Simulation summary

WMoS4 in Pmma (pressurized to 1 GPa) was studied in GFN1-xTB (tight binding), where its computed band gap E_g equals 1.51 eV. Experiment gives WMoS4 (alloy, P63/mmc) at ambient pressure a band gap of 1.4 eV (photoluminescence at ambient conditions).
Fe3NiB2 in Fmm2 (+1% biaxial strain in the (001) plane) was studied in DFT-PBEsol, where its density of states within about 0.2 eV of the Fermi energy equals 0.726 states/eV per atom, its spin polarisation in the vicinity of the Fermi level equals -17.84 % and its maximum site-projected spin moment equals 1.922 Bohr magnetons.
Within MACE-MPA-0 (machine-learned potential), SnSrHf2O6 in Pmm2 is found to have a heat of formation of -3.11 eV per atom.
Ba2PbTiO6 in Fm-3m was studied in DFT (r2SCAN), where its hole conductivity effective mass (directional harmonic mean) equals 1.175 m0.